According to GGA-PBEsol, BaSr<sub>2</sub>ZnSi<sub>2</sub>O<sub>8</sub> (P-3m1) (biaxial ε<sub>∥</sub> = -2.25%, (11-20) plane) (remark: without LO-TO splitting) has a highest Γ-point phonon frequency of 1025 1/cm. At the PET-OMat-S (machine-learned potential) level, BaTl<sub>2</sub>As<sub>2</sub> (R-3m) shows an elastic constant C<sub>44</sub> of 18.87 GPa, a ν<sub>H</sub> of 0.247, a longitudinal wave velocity of the polycrystalline aggregate of 2.833 km/s, an isotropic aggregate V<sub>S</sub> of 1.643 km/s and a θ<sub>D</sub> from elastic constants of 168.5 K. According to GGA-PBEsol, In2Al4N3As3 (P3m1) has a bulk modulus B<sub>0</sub> of 95 GPa. According to PET-OMat-S (machine-learned potential), AgCu<sub>2</sub>AlO<sub>4</sub> (I-42m) has a V/N of 12 Å3/atom. When NbAs (I41md) is measured, the volume is 17.39 Å³/atom (diffraction). According to HISS, NbAs (P4/nmm) has a V/N of 17 Å3/atom. According to SevenNet-0 (machine-learned potential), TaWGeSi3 (P4mm) has a V/N of 15 Å3/atom. At the HSE06 level, MgZnS2 (P-4m2) shows a computed min. direct gap of 3.839 eV. At the LDA level, ScZn<sub>2</sub>SbO<sub>6</sub> (R3) shows a harmonic average of the effective mass of holes over crystal directions of 3.667 mₑ. According to PET-OMAD-S (machine-learned potential), MoAgPt (I4mm) has a Hill shear modulus of 84.74 GPa, an aggregate Young's modulus Y (VRH) of 222.5 GPa, an elastic constant C<sub>11</sub> of 348.9 GPa, an elastic constant C<sub>12</sub> of 110.7 GPa, an elastic constant C<sub>13</sub> of 151.3 GPa and an elastic constant C<sub>33</sub> of 264.7 GPa. According to GGA-PBEsol, Sn<sub>2</sub>SiGeO<sub>8</sub> (I-4m2) has an electron band mass of 0.22 mₑ. According to r²SCAN, Rb<sub>4</sub>HCl<sub>2</sub>Br (P2/m) (under uniaxial strain of -1% in the [100] direction) has a lowest optical phonon frequency at Γ (imaginary shown as negative) of 36.20 1/cm. At the PET-OMAD-S (machine-learned potential) level, ZrIr<sub>2</sub>In (I4/mmm) shows a formation energy from the elements of -0.6 eV per atom. At the r²SCAN level, Li2YLuS4 (I-4m2) shows an electron band mass of 0.38 mₑ. At the r²SCAN level, Sc<sub>2</sub>InAlN<sub>4</sub> (P2/m) shows a θ<sub>D</sub> from elastic constants of 737.3 K. According to PET-OMAD-S (machine-learned potential), TiNbCN (R-3m) has a lowest optical phonon frequency at Γ (imaginary shown as negative) of 130.4 1/cm. According to PET-OMat-S (machine-learned potential), Ag<sub>3</sub>NbSeTe<sub>3</sub> (R3m) has a Hill shear modulus of 14.98 GPa, an aggregate Young's modulus Y (VRH) of 40.20 GPa, an elastic constant C<sub>11</sub> of 54.41 GPa, an elastic constant C<sub>12</sub> of 23.27 GPa, an elastic constant C<sub>13</sub> of 35.53 GPa and an elastic constant C<sub>33</sub> of 118.5 GPa. According to HSE06, Ga<sub>2</sub>Al<sub>3</sub>As<sub>4</sub>P (R3m) has a computed E<sub>g</sub> of 1.9 eV. According to GGA-PBEsol, KMgVO<sub>4</sub> (potassium magnesium vanadate) (Cmcm) has a computed min. direct gap of 3.494 eV. At the HSE06 level, InAl2P2Bi (I-4m2) (on the lattice of InAl2P2Sb) shows a computed min. direct gap of 1.205 eV. Measurements on SrCu2Ga (R-3m) find a volume of 20.96 Å³/atom (diffraction). According to r2SCAN+SOC, SrCu<sub>2</sub>Ga (C2/m) has a V/N of 21 Å3/atom. According to HISS, BaPdGe3 (I4mm) (-2% uniaxial strain along [110]) has a N(E) within ~0.2 eV of E<sub>F</sub> of 0.304 states/eV per atom, a ΔE vs. the undeformed cell of 3.123 meV atom⁻¹ and a uniaxial stress (+ tensile, − compressive) of -2.235 GPa. According to GGA-PBEsol, Eu<sub>2</sub>SeTe (Pmmn) has an isotropic aggregate V<sub>S</sub> of 2.063 km/s and a θ<sub>D</sub> from elastic constants of 219.7 K. According to r²SCAN, InVO<sub>2</sub> (R-3m) has a N(E) within ~0.2 eV of E<sub>F</sub> of 0.523 states/eV per atom, an average v<sub>F</sub> of 1.920 10⁵ m/s, a spin polarisation of the electronic states near the Fermi level of 77.97 % and a highest spin moment of any atom of 1.551 μ_B. At the LDA level, ZrSe<sub>2</sub> (zirconium diselenide) (I-42d) shows a V/N of 29 Å3/atom. According to GGA-PBEsol, KCuSe (Cmcm) (using the KCuS cell parameters) (remark: without LO-TO splitting) has a highest Γ-point phonon frequency of 344 1/cm. According to HSE06, Mg<sub>2</sub>Cd<sub>5</sub>STe<sub>6</sub> (R3m) (biaxial ε<sub>∥</sub> = +2.4%, (0001) plane) has a computed E<sub>g</sub> of 1.3 eV. At the OFR2 level, AlZr2Ti (P4/mmm) shows a N(E) within ~0.2 eV of E<sub>F</sub> of 1.064 states/eV per atom and an average v<sub>F</sub> of 3.239 10⁵ m/s. According to PET-OMAD-S (machine-learned potential), PdPt<sub>3</sub>S<sub>4</sub> (Fmmm) has a Hill shear modulus of 26.40 GPa, an aggregate Young's modulus Y (VRH) of 74.04 GPa, a largest normal-mode wavenumber at the simulation cell's Brillouin-zone center of 449.9 1/cm, a mixing energy relative to PtS and PdS in the P42/mmc structure of -2.931 meV atom⁻¹, a ν<sub>H</sub> of 0.402 and a longitudinal wave velocity of the polycrystalline aggregate of 4.168 km/s. According to r²SCAN, Sr4Mg2Sb3As (Cm) has a lowest optical phonon frequency at Γ (imaginary shown as negative) of 58.29 1/cm, an average ε<sub>∞</sub> of 8.119 and a long-wavelength index of refraction (isotropic average) of 2.849. According to GGA-PBEsol, LiTaO<sub>2</sub> (P6<sub>3</sub>/mmc) has a static dielectric constant ε<sub>0</sub> of 14. According to GGA-PBEsol, Ni3Ag2Bi (P-6m2) has a bulk modulus B<sub>0</sub> of 120 GPa. At the HSE12s+SOC level, PdAgO<sub>2</sub> (Pmna) shows a V/N of 13 Å3/atom.